Computed values

Q: What does optB86b-vdW give for AlCaLiF₆ (LiCAF)?
A: The G (polycrystalline average) is 38.2 GPa, the isotropic Young's modulus is 97.2 GPa, the ν (polycrystalline) is 0.272, the C11 is 120 GPa, the C12 is 42.5 GPa and the C13 is 51.8 GPa.
Experimentally, it has a Young's modulus of 110 GPa (single crystal).

Q: What does optB88-vdW give for NaClO3 in P213?
A: The C33 is 61.4 GPa, the C44 is 13.5 GPa and the C66 is 13.5 GPa.
Experiment gives NaClO3 (P213) a C44 of 11.7 GPa (single crystal, 293 K, ultrasonic).

Task: estimate the r2SCAN+D3 result for Ni2NbSn in Fm-3m.
Answer: longitudinal wave velocity v_l 5.25 km/s, transverse sound velocity v_t 2.29 km/s and Debye temperature T_D 308 K
In the lab, it shows a Debye temperature of 206 K (Heusler).

Q: What does rev-vdW-DF2 give for Sr2ZnSn2OS6 in P-421m?
A: The computed lowest direct bandgap is 1.84 eV.
In experiments on it, the band gap is 3.52 eV.

Task: estimate the DFT (PBE) result for Ni.
Answer: Ni spin moment 0.68 μ_B
In the lab, Ni (Fm-3m) shows an ordered moment of 0.6 μB (for Ni, reduced to saturation at 0 K).

Q: What does revTPSS give for pyrophanite (TiMnO₃) in R3̄, no. 148?
A: The Mn spin moment is 3.93 μ_B.
Measurements on it find an ordered moment of 4.55 μB (powder, for Mn, 4.2 K, neutron diffraction).

Q: What does LAK give for A15 Mo3Al in Pm-3n?
A: The volume is 15.6 Å³/atom.

Task: estimate the AM05 result for the nickel boride Ni₂B in I4/mcm, no. 140.
Answer: volume 8.5 Å³/atom
As measured, it has a volume of 8.82 Å³/atom (diffraction).

Task: estimate the SCAN result for chalcopyrite AlCuSe₂.
Answer: enthalpy of formation -0.72 eV per atom

Q: What does DFT (PBE) give for CsSbSe2 in P21/c?
A: The volume is 38.2 Å³/atom.
In the lab, CsSbSe2 (P21/c) shows a volume of 35.65 Å³/atom (diffraction).

Q: What does revTPSS give for rocksalt YbP?
A: The enthalpy of formation is -1.35 eV per atom.

Task: estimate the PBE0 result for the gallium antimonide GaSb.
Answer: lattice constant a 6.131 angstrom
Experimentally, it has a = 6.13 Å (zincblende).

Task: estimate the DFT (r2SCAN) result for L12 TaRh3 in Pm-3m.
Answer: magnetization M 0.00 μB per atom

Task: estimate the r2SCANh result for FeSiO3 in Pbca.
Answer: compression modulus 92 GPa
Experimentally, FeSiO3 (Pbca) has a bulk modulus of 100 GPa (orthoferrosilite).

Task: estimate the PBE+D3 result for the silver palladium oxide Ag₂PdO₂ in Immm, no. 71.
Answer: computed band gap 0.00 eV

Task: estimate the r2SCAN+rVV10 result for cubic FeGe.
Answer: lattice constant a 4.663 angstrom
As measured, it has a = 4.7 Å (cubic B20).